Simulation summary

formula & space group & method & ΔH$_f$ [eV/atom] & measured \\
\hline
B2 NiAl & Pm-3m & r2SCAN & -0.7 & formation enthalpy -132.6 kJ/mol (solution calorimetry) \\
SnTl$_2$Sb$_2$S$_6$ & P$\bar{3}$ & r2SCAN+rVV10 & -0.4 & - \\